DFT results

formula; space group; case; theory; remark; result; lab value
tetragonal BSi2As; I-42d, no. 122; biaxially strained by +1.5% in the (001) plane, cell otherwise fixed; HSE06 hybrid DFT; -; "mean distance to the nearest neighbour 2.135 Å; shortest distance from As to its first shell of neighbours 2.410 Å; longest distance from As to its first shell of neighbours 2.410 Å"; -
monoclinic La4N2Se3; C2/c, no. 15; -; HSE06 hybrid DFT; -; "lattice constant a 13.36 Å; lattice constant b 10.34 Å; lattice constant c 6.619 Å; density 5.961 g/cm³; mean distance to the nearest neighbour 2.589 Å; β of the conventional cell 90.20 °"; -
YInBr6; C2; -; rVV10; -; "shear modulus (Hill average) 7.15 GPa; Young's modulus (Hill average) 18.44 GPa; highest zone-centre vibration of the computed cell 203.5 cm⁻¹; energy of mixing from InBr3 and YBr3 in the C2/m structure 11.46 meV/atom; Poisson's ratio (Hill average) 0.289"; -
trigonal Cu2Pt3; P-3m1, no. 164; -; HSE06 hybrid DFT; -; formation energy -0.19 eV per atom; -
tetragonal BaSiN2; I-42d, no. 122; -; HISS; -; lowest optical phonon at the zone centre (negative if imaginary) 90.00 cm⁻¹; -
trigonal TlLiGeF6; P312, no. 149; -; DFT (PBEsol); -; "elastic constant C13 20.47 GPa; elastic constant C33 48.32 GPa; elastic constant C44 12.82 GPa; Poisson's ratio (Hill average) 0.320; longitudinal speed of sound in a polycrystal 3.155 km/s; transverse speed of sound in a polycrystal 1.625 km/s"; -
NbRuMo4; Cmm2; -; HSE06 hybrid DFT; -; calculated band gap 0.00 eV; -
rhombohedral SnIn2CdO6; R3, no. 146; -1.5% uniaxial deformation along [1-100]; SevenNet-0 (machine-learned potential); -; "energy relative to the unstrained cell 1.360 meV/atom; uniaxial stress, positive in tension -2.148 GPa"; -
orthorhombic AgMgCsSe2; Cmme, no. 67; -; DFT (PBEsol); -; formation energy -0.94 eV per atom; -
cubic Ni4CdSc; F-43m, no. 216; -; AM05; -; density of states within about 0.2 eV of the Fermi level 0.723 states/eV per atom; -
orthorhombic PtSr2O4; Cmmm, no. 65; -; DFT (PBEsol); -; bulk modulus 98 GPa; -
tetragonal Au2NbHf5; P-4m2, no. 115; -; DFT (PBEsol); -; "longitudinal speed of sound in a polycrystal 4.115 km/s; transverse speed of sound in a polycrystal 2.267 km/s; elastic Debye temperature 281.0 K"; -
CsH; P63/mmc; -; r2SCAN+D4; -; static dielectric constant 7.2; -
scheelite-type CaMoO4; I41/a; +1% biaxial strain in the (001) plane; SCAN; -; calculated band gap 3.75 eV; unstrained CaMoO4 (I41/a): band gap 3.87 eV (powder, optical band gap)
tetragonal Zn6HfMg; P4/mmm, no. 123; -; r2SCAN meta-GGA; -; "density 7.790 g/cm³; mean distance to the nearest neighbour 2.795 Å; lattice constant a 4.042 Å; lattice constant c 7.764 Å; mean distance from the Hf site to its 12 nearest neighbours 2.830 Å"; -
monoclinic Cd2SrRbKS4; Cm, no. 8; -; DFT (PBEsol); -; static dielectric constant 11.1; -
cubic perovskite FeBaO3; -; (111)-plane biaxial strain: -1.2%; DFT (PBEsol); -; lowest optical phonon at the zone centre (negative if imaginary) 171.8 cm⁻¹; -
MgHg3O4; P-43m; -; GAM; without LO-TO splitting; highest zone-center phonon 455 cm⁻¹; -
monoclinic Ru3W5; Pm, no. 6; -; HSEsol; -; density of states within about 0.2 eV of the Fermi level 0.538 states/eV per atom; -
Z phase (CrTaN); -; (001)-plane biaxial strain: +0.75%; AM05; -; "density of states within about 0.2 eV of the Fermi level 0.369 states/eV per atom; energy relative to the unstrained cell 2.999 meV/atom; mean in-plane stress, positive in tension 5.756 GPa"; -
orthorhombic VAg2BaS4; I222, no. 23; -; WC; -; "density of states within about 0.4 eV of the Fermi level 0.314 states/eV per atom; spin polarisation near the Fermi level 93.20 %; largest spin moment on one atom 1.084 μB"; -
Y6Ge3Se2S; C2/m; +1.5% biaxial strain in the (001) plane; SevenNet-l3i5 (machine-learned potential); -; "energy relative to the unstrained cell 2.851 meV/atom; mean in-plane stress, positive in tension 1.218 GPa"; -
monoclinic PtTiSTe3; Pm, no. 6; -; DFT-LDA; doubtful: it includes the strain energy of another functional's geometry; formation energy -0.65 eV per atom; -
Y2CN2O2; P-3m1; -; DFT (PBEsol); without LO-TO splitting; highest zone-center phonon 2135 cm⁻¹; -
orthorhombic Ga3AlRh4Y2; Amm2, no. 38; -; rSCAN; doubtful: it includes the strain energy of another functional's geometry; formation energy -0.91 eV per atom; -
tetragonal Al2GaTi; I4/mmm, no. 139; keeping the ZrGaAl2 lattice; DFT (PBEsol); -; "density of states within about 0.2 eV of the Fermi level 0.418 states/eV per atom; mean Fermi velocity 5.071 10⁵ m/s; Drude plasma energy (mean over directions) 4.231 eV; Drude plasma energy (in the basal plane) 4.420 eV; Drude plasma energy (along c) 3.823 eV; resistivity times mean free path, ρλ (mean over directions) 15.32 10⁻¹⁶ Ω m²"; -
PdCoIn2; Fm-3m; -; MACE-MPA-0 (machine-learned potential); -; bulk modulus 128 GPa; -
Nb5Mo3; P4/mmm; +2% biaxial strain in the (100) plane, other dimensions held; SevenNet-l3i5 (machine-learned potential); -; lowest optical phonon at the zone centre (negative if imaginary) 43.55 cm⁻¹; -
tetragonal Ag2KSbSe4; I-42m, no. 121; (100)-plane biaxial strain: +1%; DFT (PBEsol); without LO-TO splitting; highest zone-center phonon 239 cm⁻¹; -
trigonal V6CN2; P-31m, no. 162; keeping the Ta6CN2 lattice; HSE06 hybrid DFT; -; density of states within about 0.2 eV of the Fermi level 0.598 states/eV per atom; -
anatase-type ZrO2; I41/amd; -; r2SCAN meta-GGA; without LO-TO splitting; highest zone-center phonon 623 cm⁻¹; ZrO2 (monoclinic, P21/c): highest zone-centre phonon 757 cm⁻¹ (highest Raman-active mode, Raman spectroscopy)
cubic Cu4RhNb; F-43m, no. 216; under 3 GPa; HSE06 hybrid DFT; without LO-TO splitting; highest zone-center phonon 390 cm⁻¹; -